Calculated properties

hexagonal close-packed Zn by DFT (r2SCAN) (remark: doubtful: the k-mesh, or the interpolation on it, may be too coarse) -> cell volume per atom 14 Å³/atom; vs observed: volume 15.21 Å³/atom (diffraction)
B20 NiSi, (001) surface, 6.7 Å thick by DFT (r2SCAN) -> ⟨d$_{NN}$⟩ 2.299 Å, film thickness (nucleus to nucleus) 5.294 Å, min. internuclear distance 2.268 Å
Sb$_2$SeTe$_2$, substitutional As impurity at the Se site in a sheet, in-plane ε$_{xx}$ = ε$_{yy}$ = +1.2%, 1/7 substitution by DFT (PBE) -> work function φ 5.0 eV
Sn$_2$Ge$_4$TeSe$_5$ (P1, #1) by DFT (PBEsol) -> formation enthalpy -0.3 eV per atom
W3VS8 (Pmm2) by PBE+D3(BJ) -> mean density of states in a window of roughly ±0.4 eV centred on E$_F$ 0.234 states/eV per atom
ordered AlSe$_{0.5}$S$_{0.5}$ (P6$_3$mc, #186), two-dimensional crystal, 2-layer stack by DFT-LDA -> average electron effective mass 0.48 m0
SnSi$_5$C$_6$ (P3m1, #156), substitutional N impurity at the C site (site 6 of 6), 1 out of 24 by HSEsol (remark: doubtful) -> total spin moment m$_s$ of the cell 0.500 μB, largest atomic spin magnetic moment 0.007 μB
lead magnesium selenide (PbMgSe$_2$) (R$\bar{3}$m, #166), (11$\bar{2}$0) surface, 6.1 Å thick by WC -> IP 4.4 eV
CsCl-type SiRu, (110) surface, 10.3 Å thick by RPBE -> work function φ 4.8 eV
indium gallium aluminum nitride (In$_2$Ga$_3$AlN$_6$) (P3m1, #156), neutral N vacancy (site 3 of 6), 48-atom supercell, referenced to the pure elements by optB88-vdW (remark: doubtful: it includes the strain energy of another functional's geometry) -> formation energy E$_f$ 2.9 eV
Co (Fm$\bar{3}$m, #225), (111) surface, 6.1 Å thick by WC -> calculated E$_{gap}$ 0.0 eV; vs observed: bulk Co (A1, Fm-3m): band gap 0 eV (metallic, no gap)
Nb$_2$VSn intermetallic (Ama2, #40) by DFT (PBE) -> volumetric mass density 8.330 g/cm3, ⟨d$_{NN}$⟩ 2.641 Å, lattice parameter along the a axis 5.182 Å, length of lattice vector b 7.340 Å, c lattice constant 7.452 Å, average distance between V and its 14 nearest neighbours 3.028 Å
ThCr2Si2-type BaRh$_2$As$_2$ (I4/mmm, #139), substitutional Al impurity at the As site, 1 out of 10 by MACE-MPA-0 (machine-learned potential) -> substitutional energy 0.4 eV
TaAg$_3$ intermetallic (I4/mmm, #139) by DFT-LDA -> mean density of states in a window of roughly ±0.4 eV centred on E$_F$ 0.483 states/eV per atom
titanium nitride (TiN) (P6$_3$/mmc, #194), substitutional O impurity at the N site, 1 out of 18 by DFT (PBEsol) -> substitutional energy -1.9 eV
Mo2WVS8 (Pmm2) by DFT-LDA -> mean density of states in a window of roughly ±0.4 eV centred on E$_F$ 0.242 states/eV per atom